crystal; space group; system; theory; remark; average volume per atom [Å^3/atom]; observed
TaGeSi; I4mm; -; PET-OMat-S (machine-learned potential); -; 15.6; -
monoclinic Hg4Zn4S5Se3; #8; +2% strain applied along the [100] axis; WC; -; 23.2; -
rhombohedral CaGa2As2; #166; -; DFT (PBE); -; 23.7; -
tetragonal Mg2ZrTiO6; #123; input structure: Cmmm, pressure: 5 GPa; SevenNet-0 (machine-learned potential); -; 12.4; -
orthorhombic CoNiAl2; #47; -; PET-OMat-S (machine-learned potential); -; 11.8; -
trigonal ordered Cd0.75Zn0.25Se; #156; -; PET-OMAD-S (machine-learned potential); -; 26.7; -
cubic K2SeBr6; #225; +2% strain applied along the [111] axis; r2SCAN meta-GGA; -; 32.4; unstrained K2SeBr6 (Fm-3m): volume 30.91 Å³/atom (diffraction)
zinc-blende InP; F-43m; +2.4% biaxial strain in the (110) plane; GFN1-xTB (tight binding); -; 27.4; unstrained InP (F-43m): volume 25.41 Å³/atom (diffraction)
cubic Ge5C3; #215; +2% strain applied along the [001] axis; GFN1-xTB (tight binding); -; 15.4; -
cubic Ba2AgSb; #225; (001) in-plane biaxial strain of +3%; SevenNet-l3i5 (machine-learned potential); -; 38.7; -
orthorhombic TiWRu2; #51; -; MACE-MPA-0 (machine-learned potential); -; 14.8; -
Ga6AlP2As5; Cm; -; GFN1-xTB (tight binding); -; 23.2; -
tetragonal Sr2BiTaO6; #87; -; DFT-LDA; -; 14.2; -
rhombohedral ordered Mg0.5Zn0.5O; #166; (0001) in-plane biaxial strain of +1.2%; CHGNet 0.3.0 (machine-learned potential); -; 10.0; -
rhombohedral Mg2GeSiO6; #146; (0001) in-plane biaxial strain of -2%; rigid-ion Morse (force field); -; 9.3; -
σ-Ta2Al; -; 2.5 GPa; EAM (force field); -; 17.8; -
trigonal ordered In0.5Ga0.5N; #156; -; SevenNet-0 (machine-learned potential); -; 13.9; -
tetragonal HfZr2TiO8; #115; 8 GPa; DFT (PBE); -; 10.7; -
L12 NiAu3; -; +3% strain applied along the [110] axis; MACE-MPA-0 (machine-learned potential); -; 16.5; -
monoclinic ordered AlSe0.5S0.5; #11; -; DFT-LDA; -; 22.5; -
rhombohedral ordered Ti0.5Zr0.5O2; #166; -; DFT (PBE); -; 10.3; -
tetragonal Mn2FeNi; #123; (100) in-plane biaxial strain of +1.5%; DFT (PBE); doubtful; 10.7; -
rhombohedral PbCdS2; #166; -; WC; -; 22.5; -
hexagonal close-packed Rh; -; 4.5 GPa; DFT (PBEsol); -; 13.3; Rh (Fm-3m) at ambient pressure: volume 13.75 Å³/atom (diffraction)
orthorhombic ordered Ta1.5Nb0.5O5; #25; (001) in-plane biaxial strain of +1%; DFT (PBE); -; 12.9; -
cubic V3Cr; #225; -; SevenNet-0 (machine-learned potential); -; 12.8; -
cubic Ba2ZnSeO6; #225; -; DFT-LDA; -; 12.2; -
diamond-cubic Ge; Fd-3m; -; LAK; -; 24.3; volume 22.64 Å³/atom (298 K, diffraction)
Hf3ZrS5Se3; Cm; -; PBE+D3(BJ); -; 22.8; -
monoclinic Cd4SbB3O10; #8; (010) in-plane biaxial strain of -2%; DFT (PBE); -; 12.4; -
ferroelectric LiTaO3; R3c; -1.6% uniaxial strain along [0001]; DFT (PBEsol); -; 10.4; unstrained LiTaO3 (R3c): volume 10.56 Å³/atom (diffraction)
rhombohedral Ga6AlP3As4; #160; -; GFN1-xTB (tight binding); -; 23.0; -